Calculated properties

In6PSb5 [C222] by DFT-HSE06 => computed lowest direct bandgap 0.343 eV
Hf3Fe2Ni [No. 123] by DFT-PBEsol (remark: without LO-TO splitting) => maximum zone-center phonon frequency (no LO-TO splitting) 225 cm^-1
AuSn [No. 187] by DFT-r2SCAN => minimum optical phonon frequency ω_min at the Γ point (imaginary modes negative) 59.05 cm^-1
TiNbC2 [R3m] by DFT-HSE06 => θD from elastic constants 767.9 K
BaTaNbO6 [No. 8], uniaxial ε_[001] = +1.5%, ε⊥ = 0 by DFT-HSE06 => computed bandgap 5.20 eV
Hg2ZnSe3 [No. 156] by DFT-r2SCAN => V/N 27.2 A^3/atom
SnSe [I4/mmm], at 2 GPa by rVV10 => V/N 28.3 A^3/atom; vs observed: SnSe (Fm-3m) at ambient pressure: volume 27.27 Å³/atom (diffraction)
LaCN2Br [No. 11] by DFT-PBEsol => V/N 16.4 A^3/atom
CsRbCaBrI3 [No. 44], lattice fixed to that of CsRbCaClI3 by DFT-PBEsol => mean electronic dielectric constant ε∞ 3.263, static refractive index n(0) averaged over directions 1.806
InAl5AsSb5 [No. 156], ε_biax = +3% in the (11-20) plane by HISS (remark: without LO-TO splitting) => maximum zone-center phonon frequency (no LO-TO splitting) 351 cm^-1
Mg2Cd3S5 [R3m] by MS1 => computed lowest direct bandgap 2.181 eV
MgCuSi [P4/nmm] by AM05 => formation energy from the elements -0.16 eV per atom
SrTe [P63/mmc], at 6 GPa by DFT (LDA) => V/N 31.3 A^3/atom
ordered CsCl0.2I0.8 [No. 71], lattice fixed to that of Rb5ClI4 by DFT-r2SCAN => computed bandgap 4.58 eV
Rb2LiYF6 [No. 225] by HSE12 => computed bandgap 9.97 eV
Au2Cd3 [P-3m1] by MS-B86bl => computed bandgap 0.00 eV
half-Heusler VNiSb, P = 2.5 GPa by PBEsol+DMFT => maximum dynamically screened moment of a d shell in the paramagnetic state 2.088 μB, max. d-shell μ_inst 2.669 μB
ordered Hf0.75Ti0.25RhSb [No. 215] by DFT-r2SCAN => V/N 20.1 A^3/atom
Ba2Sc2AsP [Imma] by MS-PBEl => N(E) within ~0.4 eV of EF 0.898 states/eV per atom
Sc2RhAu [No. 123] by DFT-PBEsol => V/N 17.5 A^3/atom
CaYSeS [R3m] by r2SCAN+SOC => N(E) within ~0.2 eV of EF 0.349 states/eV per atom, mean Fermi velocity ⟨vF⟩ 6.266 10⁵ m/s
ZnGa2SnN4 [No. 25] by mBJ => computed bandgap 0.76 eV
CaSn2 [No. 164], +4.5% strain applied along the [11-20] axis by optPBE-vdW => minimum optical phonon frequency ω_min at the Γ point (imaginary modes negative) 123.5 cm^-1
Cs3LaLu2S6 [Cm] by DFT-PBEsol => V/N 28.3 A^3/atom
Ge3As4 [No. 215] by TASK => computed bandgap 0.73 eV
Sb3O4I [No. 123] by DFT-HSE06 (remark: doubtful: it includes the strain energy of another functional's geometry) => formation energy from the elements -0.94 eV per atom
Mg2BeS3 [No. 9] by r2SCAN-L => formation energy from the elements -1.42 eV per atom
CuC2N2S2 [No. 12] by DFT (LDA) (remark: doubtful: it includes the strain energy of another functional's geometry) => formation energy from the elements 0.26 eV per atom
SiGe [P3m1], at 3 GPa by PET-OMAD-S (machine-learned potential) (remark: without LO-TO splitting) => maximum zone-center phonon frequency (no LO-TO splitting) 417 cm^-1; vs observed: Si0.5Ge0.5 (diamond-type random alloy, Fd-3m): highest zone-centre phonon 490 cm⁻¹ (film, 300 K, Raman scattering)
Sn3GeRuP4 [No. 1] by DFT-r2SCAN => V/N 21.1 A^3/atom
V3Ru [No. 63], lattice fixed to that of Ti3Ru by DFT-r2SCAN => N(E) within ~0.2 eV of EF 0.707 states/eV per atom
ZrSb2 [No. 129] by DFT-PBEsol => c-axis resistivity scaling figure of merit (ρ0λ) 52.55 10⁻¹⁶ Ω m²